Hf2RuRh [Fm-3m] by DFT (PBEsol) => energy of formation -0.80 eV per atom
Pd2PtMg [P4/mmm, #123], +2% biaxial strain parallel to (001), zero out-of-plane strain by DFT (PBEsol) => lowest optical phonon at the zone centre (negative if imaginary) 118.5 cm⁻¹
AlGaP2O8 [Cm] by HSE06 hybrid DFT => calculated band gap 5.68 eV
SnCu2BeTe4 [I-42m, #121] by PET-OMat-S (machine-learned potential) => energy of formation -0.20 eV per atom
Al3AgRu4Ti2 [P4mm, #99] by DFT (PBEsol) (remark: without LO-TO splitting) => top optical phonon 387 cm⁻¹
AlPd2Hf [P4/mmm, #123] by M06-SX (remark: doubtful: it includes the strain energy of another functional's geometry) => energy relative to the Fm-3m structure 110.8 meV/atom
Pd3Ru [Pm-3m, #221] by BEEF-vdW => volume 15.2 Å³ per atom
rutile-type ZrO2, +2% (001) biaxial strain by r2SCAN meta-GGA => lowest optical phonon at the zone centre (negative if imaginary) 124.4 cm⁻¹, mean lattice thermal conductivity at 300 K 14.68 W/(m K), lattice thermal conductivity across the c axis at 300 K 12.08 W/(m K), lattice thermal conductivity along the c axis at 300 K 19.88 W/(m K), mean lattice thermal conductivity at 300 K with a single isotope of each element 14.87 W/(m K) [measured: unstrained ZrO2 (cubic, Fm-3m): thermal conductivity 2 W/(m K) (ceramic); unstrained ZrO2 (fluorite, Fm-3m): thermal conductivity 2.1 W/(m K); unstrained ZrO2 (phase not stated): thermal conductivity 0.0209 W/(cm K)]
ZnNiPdSr [R3m, #160] by DFT (PBEsol) (remark: doubtful) => resistivity at 300 K 15.9 μΩ cm
Rh2Ta [Cmcm, #63] by DFT (PBEsol) => density of states within about 0.2 eV of the Fermi level 0.805 states/eV per atom, Drude plasma energy (mean over directions) 3.979 eV, resistivity times mean free path, ρλ (mean over directions) 11.90 10⁻¹⁶ Ω m²
Nb2BaO6 [C2/m, #12], under uniaxial strain of -1.6% in the [001] direction by HSE06 hybrid DFT => volume 15.5 Å³ per atom [measured: unstrained Nb2BaO6 (P21/c): volume 13.86 Å³/atom (diffraction)]
Pt5Fe4 [I4/mmm, #139] by DFT (PBEsol) => net moment 1.42 μB per atom
BaI2 [I4/mmm, #139] by DD-RSH-CAM+SOC => calculated band gap 5.46 eV
AlTa3C2 [P63/mmc, #194], under uniaxial strain of +1.5% in the [1-100] direction by DFT (PBEsol) => density of states within about 0.4 eV of the Fermi level 0.215 states/eV per atom, energy relative to the unstrained cell 3.439 meV/atom, uniaxial stress, positive in tension 5.675 GPa
Cd3ZnSe4 [Amm2], +1.2% shear strain between [010] and [100] by r2SCAN meta-GGA (remark: without LO-TO splitting) => top optical phonon 195 cm⁻¹
Nb2Ba2O7 [C2/m, #12], under uniaxial strain of +3% in the [010] direction by DD-RSH-CAM => calculated smallest direct gap 7.703 eV
Pd7Sb [Fm-3m] by DFT (PBEsol) => energy of formation -0.24 eV per atom
ZnAu7 [Fm-3m, #225] by DFT (PBEsol) => lowest optical phonon at the zone centre (negative if imaginary) 29.82 cm⁻¹, electron-phonon coupling constant λ 0.309, electrons' mean free path at 300 K 13.89 nm
Na2ThCl6 [P-31m] by rVV10 => energy of formation -2.21 eV per atom
TiPdGe [P-62m], +1% uniaxial strain along [11-20] by rev-vdW-DF2 => density of states within about 0.2 eV of the Fermi level 0.510 states/eV per atom, energy relative to the unstrained cell 0.548 meV/atom, uniaxial stress, positive in tension 1.349 GPa
NiMg2N2 [Fmmm, #69] by DFT-LDA (remark: doubtful: it includes the strain energy of another functional's geometry) => energy of formation -0.63 eV per atom
Mg2CdNd [Fm-3m] by HSE06 hybrid DFT => bulk modulus 88 GPa
InAg4La [Cmmm, #65] by HSE06 hybrid DFT => energy of formation -0.28 eV per atom
BSi2Bi [I-42d] by vdW-DF2 => density of states within about 0.2 eV of the Fermi level 0.124 states/eV per atom